Calculated properties

[DFT-LDA] rhombohedral Ni3C, (10-10) slab, d_slab = 3.9 Å (remark: doubtful: it includes the strain energy of another functional's geometry): surface energy per unit area = 3.14 J m-2
[DFT (PBEsol)] zinc blende CdTe: lattice constant a = 6.497 Å; vs experiment: a = 6.481 Å